{"formula": "zinc-blende ZnSe", "sg": "F-43m", "xc": "LDA", "volume [Å³ per atom]": 21, "measured": "volume = 22.76 Å³/atom (diffraction)"}
{"formula": "triclinic AlAgGeSe3S", "sg": "P1, #1", "xc": "MACE-MPA-0 (machine-learned potential)", "volume [Å³ per atom]": 25}